We ran DFT-r2SCAN on AlGaIn₄N₆ [P3] ([112̄0]–[11̄00] shear strain: +3%) and found that its theoretical E_gap is 0.73 eV. When antimony oxybromide (SbOBr) [P4/nmm] (under biaxial strain of +4.5% in the (001) plane) is calculated with DFT-PBEsol, the theoretical E_gap is 1.16 eV. When MgZnSSe [P2/m] (at 9 GPa) is calculated with DFT-PBEsol, the theoretical E_gap is 0.00 eV. When MgSn2Sb2 [R-3m] (on the lattice of MgSn2As2) is calculated with DFT-PBEsol, the theoretical E_gap is 0.00 eV. When Cu₃HfZr₂ [P4/mmm] is calculated with optPBE-vdW, the theoretical E_gap is 0.00 eV. When Au₆Ge₅ [C2/m] is calculated with DFT-HSE06, the theoretical E_gap is 0.00 eV. When cadmium indate (CdIn₂O₄) [P4̄2m] is calculated with WC, the theoretical E_gap is 0.73 eV. We ran QSGW on LaF3 [P63/mmc] (+1% uniaxial strain along [0001]) and found that its theoretical E_gap is 12.81 eV. Experiment gives unstrained LaF3 (P-3c1) a band gap of 9.7 eV. When Cu₂ScLuO₂Se₂ [P4mm] ([110] axis strained uniaxially by -1.5%) is calculated with RS-DDH, the theoretical E_gap is 2.08 eV. When C₆H₁₈AlCl₃N₂ [Pnma] (uniaxial [100] strain of +2%, laterally clamped) is calculated with B1WC, the theoretical E_gap is 7.28 eV. When Ga2TeSe [P-3m1] is calculated with TASK (remark: doubtful: the result may owe much to the strain of another method's geometry), the theoretical E_gap is 1.19 eV. Experimentally, GaTe0.5Se0.5 (alloy, monoclinic, C2/m) has a band gap of 1.8 eV (nanostructure, photoluminescence). We ran DFT-PBEsol on Au₃Cr [P6₃/mmc] (up-up-down-down antiferromagnetic order) and found that its theoretical E_gap is 0.00 eV.